The point defect Sn_S⁰ (next to 2 Ge and 1 Si) in ordered Sn₀.₂₅Si₀.₂₅Ge₀.₅SSe (#6) (pure-element reservoirs, 24-atom supercell) was studied in LDA (remark: doubtful: it includes the strain energy of another functional's geometry), where its energy of formation equals 0.21 eV.

the (010) Ge1 Si4 Sn1 surface (#44) (18.0 Å film with H-terminated surfaces) was studied in r2SCAN, where its calculated smallest direct gap equals 0.597 eV.

Within r2SCAN+rVV10, the (001) surface of Li2Pt3B (P4332) (8.4 Å film) is found to have a density of states within about 0.2 eV of the Fermi energy of 0.321 states/eV per atom.

Within PBE, Cr1 N2 Ta1 (#174) is found to have a density of states within about 0.4 eV of the Fermi energy of 0.428 states/eV per atom, a spin polarisation of the electronic states near the Fermi level of 57.86 % and a largest atomic spin magnetic moment of 1.183 Bohr magnetons.

The (110) surface of B2 AuMg (Pm-3m) (18.4 Å film) was studied in PBEsol, where its mean nearest-neighbor separation equals 2.799 angstrom, its slab thickness d between the centres of the outermost atoms equals 16.26 angstrom and its shortest nearest-neighbor distance equals 2.749 angstrom.

Within PBEsol, Sn substituting for Mo (site 3 of 5) in WMo7N8 (Pmm2) (1 in 14) is found to have a substitution energy of 3.83 eV.

Within PET-OMat-S (machine-learned potential), TaNiSi (F-43m) is found to have a heat of formation of -0.33 eV atom⁻¹.

An isolated sheet of ordered MoSe₀.₅Te₁.₅ (#31) (1L nanosheet) was studied in HSE06 (remark: doubtful), where its electron affinity equals 3.50 eV.

Within PBEsol, Cs1 Mn2 P2 (#139) (remark: doubtful: the run may have ended in a false, metastable or unconverged electronic or spin state) is found to have a density of states within about 0.4 eV of the Fermi energy of 0.711 states/eV per atom, a spin polarisation of the electronic states near the Fermi level of -63.15 % and a largest atomic spin magnetic moment of 1.674 Bohr magnetons. Measurements on it find an ordered moment of 2.94 μB (for Mn, at 3.5 K, by neutron diffraction, on a powder).

The (11-20) surface of GaAlNP (P3m1) (5.2 Å film) was studied in optB86b-vdW, where its electron affinity equals 4.39 eV.

Within MACE-MPA-0 (machine-learned potential), the (001) Nb1 Ni1 O4 surface (#13) (9.9 Å slab) is found to have a surface energy of 1.05 J/m².

Within HSE06@PBE, chalcopyrite silver aluminum diselenide is found to have a calculated largest spacing between adjacent energy levels near the Fermi level of 2.196 eV and a calculated energy gap between occupied and unoccupied states of 2.196 eV. When AgAlSe2 (I-42d) is measured, the band gap is 2.55 eV (chalcopyrite).

Within r2SCAN, PdNiGeSi (Pmn21) is found to have a cell volume per atom of 14.1 Å3/atom.

C1 Ge4 Si3 Sn2 (#8) was studied in PBEsol, where its heat of formation equals 0.23 eV atom⁻¹.

A sheet of CdGeI4 (Pm) (3 layers) was studied in LDA, where its calculated band gap equals 1.83 eV.

C1 Nb1 Ta1 (#156) was studied in PBEsol, where its C13 equals 139.2 GPa, its C33 equals 482.9 GPa and its C44 equals 103.0 GPa.

Within PBE+D3(BJ), a sheet of Ga3Te2Se (Cm) (1 layer) is found to have a calculated band gap of 1.46 eV. In the lab, Ga3Te2Se (alloy, C2/m) shows a band gap of 1.78 eV (nanostructure, room-temperature photoluminescence).

Within r2SCAN, Hg3 Sn1 (#12) is found to have a density of states within about 0.4 eV of the Fermi energy of 0.384 states/eV per atom.

the (112̄0) ordered GaAs₀.₅Sb₀.₅ surface (#156) (6.2 Å slab) was studied in PBEsol, where its ionization potential (IP) equals 5.04 eV.

An isolated sheet of Pt2 S6 Sn1 (#162) (1L nanosheet) was studied in r2SCAN+D3(BJ), where its ionization potential (IP) equals 6.69 eV.

Within RPBE, the (110) Heusler Ni₂MnSn surface (8.6 Å slab) is found to have a calculated band gap of 0.00 eV.

The (100) surface of MoGeSi (I4mm) (6.6 Å film) was studied in PET-MAD-S 1.6 (machine-learned potential), where its surface energy equals 2.36 J/m².

Within PBE+D3(BJ), Te substituting for Cl in Na3OCl (Pm-3m) (1 in 8) is found to have a net magnetic moment of the simulation cell (spin only) of 0.998 Bohr magnetons and a largest atomic spin magnetic moment of 0.160 Bohr magnetons.

Cl substituting for S (next to 1 Nb and 2 Ta) in a sheet of Ta3NbS8 (1 in 24) was studied in PBEsol (remark: doubtful), where its electron work function equals 5.89 eV.